First-principles data

Sc2S2Te (Immm, orthorhombic), +4.5% (100) biaxial strain / DFT-LDA / calculated E_g (direct): 1.065 eV
SnPtS2Se2 (P-3m1) / r2SCAN+D3(BJ) / calculated E_g (direct): 1.482 eV
AlCdSbSe (R3m, rhombohedral), -3% (0001) biaxial strain / MS2 / calculated E_g (direct): 0.825 eV
orthorhombic SiS2 / HSE06+D3(BJ) / calculated E_g (direct): 4.264 eV
potassium oxide K2O (P42/mnm, tetragonal) / hybrid DFT (HSE06) / calculated E_g (direct): 1.861 eV
InSnRbBr4Cl2 (C2, monoclinic), -2.4% biaxial strain in (001), no Poisson relaxation / TASK / calculated E_g (direct): 3.312 eV
CdCN2 (R-3m, rhombohedral) / evGW0@r2SCAN / calculated E_g (direct): 4.090 eV
Al5N2As3 (I-4m2), on the lattice of Ga5N2As3 / hybrid DFT (HSE06) / calculated E_g (direct): 1.787 eV
rubidium gold copper selenide Rb2AuCuSe2 (C2/m, monoclinic), at the lattice parameters of Cs2AuCuSe2 / DD-r2SCANH / calculated E_g (direct): 3.208 eV
LiC2HO2 (P-1, triclinic), +1.5% [100] uniaxial strain / HISS / calculated E_g (direct): 5.262 eV
barium strontium germanide BaSrGe (F-43m, cubic), at the lattice parameters of BaSrSi / DFT-LDA (remark: doubtful: the gap is so narrow that the bands may be crossed or inverted) / calculated E_g (direct): 0.117 eV
Cd2Pb4S3Se3 (C2/m, monoclinic), +2.25% [010] uniaxial strain / evGW0@r2SCAN / calculated E_g (direct): 1.038 eV
HfSnS4 (P3m1), +1.5% biaxial strain in the (0001) plane, other dimensions held / HSE06+D3(BJ) / calculated E_g (direct): 2.710 eV
magnesium cadmium tungsten oxide MgCd2WO6 (R3, rhombohedral), P = 2.5 GPa / DFT-LDA / calculated E_g (direct): 2.469 eV
francium potassium bromide FrK3Br4 (Cmmm, orthorhombic), at the lattice parameters of FrK3Cl4 / hybrid DFT (HSE06) / calculated E_g (direct): 5.478 eV
bismuth scandium sulfide BiScS3 (P21/m, monoclinic), at the lattice parameters of BiInS3 / PBE0 / calculated E_g (direct): 2.933 eV
Li-Zr-Rh-Sn compound LiZrRhSn (F-43m, cubic) / WC / calculated E_g (direct): 1.900 eV
BaSrAg2P2 (P-3m1) / r2SCANh / calculated E_g (direct): 1.198 eV
Zn5MgS4Se2 (P3m1, trigonal), -2% (0001) biaxial strain / r2SCAN+D3(BJ)-ATM / calculated E_g (direct): 2.196 eV
Ga2SSe2 (Cc, monoclinic) / hybrid DFT (HSE06) / calculated E_g (direct): 2.621 eV
strontium hafnium tin oxide Sr2HfSnO6 (C2/m, monoclinic) / HLE17 / calculated E_g (direct): 4.453 eV
ordered RbCl0.25Br0.75 (Pm-3m, cubic), -1.2% [110] uniaxial strain / DD-RSH-CAM / calculated E_g (direct): 7.875 eV
YSF (P-6m2, hexagonal), at the lattice parameters of YSeF / hybrid DFT (HSE06) / calculated E_g (direct): 2.869 eV
Al3BP3N (Pmm2, orthorhombic) / hybrid DFT (HSE06) / calculated E_g (direct): 1.205 eV
Cd4Zn3S6Se (R3m), +1% biaxial strain in the (0001) plane / TASK / calculated E_g (direct): 2.252 eV
tin selenide SnSe (P3m1, trigonal), -1.2% (0001) biaxial strain / LAK (remark: doubtful: the gap is so narrow that the bands may be crossed or inverted) / calculated E_g (direct): 1.378 eV [measured: unstrained SnSe (orthorhombic (GeS-type, Pnma)): smallest direct gap 1.07 eV (single crystal, 20 K, photoreflectance)]
hexagonal Na3Sb (P63/mmc, hexagonal), P = 4 GPa / DFT (r2SCAN) / calculated E_g (direct): 1.419 eV [measured: Na3Sb (hexagonal, Na3As type, P63/mmc): band gap 1.1 eV (n-type)]
zinc hafnium nitride ZnHfN2 (P3m1, trigonal), +3% [0001] uniaxial strain / optB88-vdW / calculated E_g (direct): 2.367 eV
Al2CN2O2 (P63/mmc, hexagonal) / DD-RSH-CAM / calculated E_g (direct): 6.657 eV
ZnCdSeTe (R3m, rhombohedral), +1.6% biaxial strain in (10-10), no Poisson relaxation / hybrid DFT (HSE06) / calculated E_g (direct): 1.447 eV
BaAg2GeCl6 (R3, rhombohedral) / DFT-LDA / calculated E_g (direct): 2.521 eV
scandium gallium nitride Sc2GaN3 (Pmmn, orthorhombic) / hybrid DFT (HSE06) / calculated E_g (direct): 1.888 eV